ordered Sn0.75Ge0.25Te [R3m]
functional: r2SCAN+rVV10
lattice thermal conductivity along a at 300 K by the Boltzmann equation in r2SCAN: 2.05 W/(m K)
lattice thermal conductivity along b at 300 K by the Boltzmann equation in r2SCAN: 2.05 W/(m K)
lattice thermal conductivity along c at 300 K by the Boltzmann equation in r2SCAN: 1.96 W/(m K)
free path beyond which half of the heat is carried at 300 K by the Boltzmann equation in r2SCAN: 5.9 nm
mean lattice thermal conductivity with one isotope of each element at 300 K by the Boltzmann equation in r2SCAN: 2.04 W/(m K)
share of the heat-carrying phonons' scattering that is by four-phonon collisions at 300 K by the Boltzmann equation in r2SCAN: 17.9 %

CaLaMgO6Ta [P2_1]
functional: r2SCANh
static dielectric constant: 21.7

Li4FeSi2O7 [Cc]
functional: r2SCAN+U
formation energy: -2.61 eV/atom

CaCd2Se4Zn [I-4]
functional: r2SCAN+rVV10
density: 4.75 g/cm³
energy above competing phases: 120 meV/atom
cohesive energy: 3.21 eV/atom

ZrTiCo [Imma]
functional: r2SCAN meta-GGA
formation energy: -0.21 eV/atom

(20-21) As2MnTi surface [P-3m1]
functional: r2SCAN meta-GGA
surface energy: 1.22 J/m2

RbAg2AsS4 [I-42m]
functional: HSE06 hybrid DFT
formation energy: -0.45 eV/atom

Ho3PbTe2 [Immm]
functional: r2SCAN+rVV10
shear modulus: 39 GPa
Young's modulus: 98 GPa

In2Se5 [C2/m]
functional: HSE06 with spin-orbit coupling
calculated band gap: 1.51 eV

Al3Ho4Li [I4/mmm], pair: Al Li
functional: a learned potential, in random cells that it relaxed and DFT didn't
ordering energy by a learned potential, in cells that it relaxed and DFT didn't: 19 meV per atom

CoRuSc4 [I422], pH: 7
functional: a Pourbaix diagram (r2SCAN, with tabulated energies of ions and oxides)
driving force to decompose in water at pH 7 and 1.23 V: 6.91 eV per atom
share of its atoms other than O and H that dissolve or leave as gas at pH 7 and 1.23 V: 0.00 %
volume of the solids with oxygen that it turns into at pH 7 and 1.23 V, over its own: 1.6

Ag5S4Sb [Cc]
functional: r2SCAN+rVV10
volume: 20.6 Å³/atom
expt.: Ag5S4Sb (Cmc21): volume = 20.87 Å³/atom (diffraction)